Calculated properties

formula  space group  system  functional  calculated Eg [eV]  measured
NiV2S4 (001) surface  #12  15.6 Å film  HSEsol  0.00  -
Ti2BN (100) surface  #63  4.7 Å film  HSE12s  0.00  -
MgAu2AgAl2 (11-20) surface  #164  9.0 Å film  r2SCAN meta-GGA  0.00  -
Au5Cu4Ge (110) surface  #123  6.6 Å film  BEEF-vdW  0.00  -
YRhPdZn (110) surface  #216  11.4 Å film  HLE17  0.00  -
MgTiCuIn  -  film with its surfaces parallel to the (110) planes, about 11 Å thick  HSEsol  0.00  -
LaLuO3 (lanthanum lutetium oxide)  #156  (11-20) slab, 3.7 Å film  DFT (PBEsol)  2.92  bulk LaLuO3 (perovskite, Pnma): optical gap = 5.6 eV
YNiAu (001) surface  #14  6.8 Å film  HSE06 hybrid DFT  0.00  -
BeCu3S4  #215  -  r2SCAN meta-GGA  0.00  -
SrIrCoO6  #149  -  PBEsol+DMFT  0.00  -
Ti3Nb3GeSi2 (10-10) surface  #189  5.9 Å film  rev-vdW-DF2  0.00  -
Hf3Ge2  P4/mbm  (101) surface, 6.5 Å film  HSE06 hybrid DFT  0.00  bulk Hf3Ge2 (P4/mbm): band gap = 0 eV (metallic, no gap)